crystal & symmetry & case & functional & computed min. direct gap [eV] & observed \\
\hline
ordered Sc$_{0.5}$Al$_{0.5}$N & R3m, No. 160 & - & HSE06 & 4.441 & - \\
NbMo2ReS8 & - & sheet, +3% biaxial strain in its plane & HSE06 & 1.462 & - \\
w-BN & P6$_{3}$mc, No. 186 & biaxially strained by -0.8% in the (11$\bar{2}$0) plane & PBEsol & 8.222 & BN (hexagonal (layered), P63/mmc): smallest direct gap = 6.42 eV (film, 300 K, photocurrent excitation spectroscopy) \\
C2 Si1 Ti1 & R3m, No. 160 & - & B3LYP & 2.620 & - \\
As2 O6 Sr1 & P$\bar{3}$1m, No. 162 & at 2 gigapascals & PBE0@PBE & 6.784 & - \\
GeScSbTe4 & - & sheet & HSE06 & 1.064 & - \\
2H-Si$_{0.5}$Ge$_{0.5}$ & - & - & PBE & 0.451 & - \\
Al1 Ga3 P3 Sb1 & Pmm2, No. 25 & - & rSCAN & 1.086 & - \\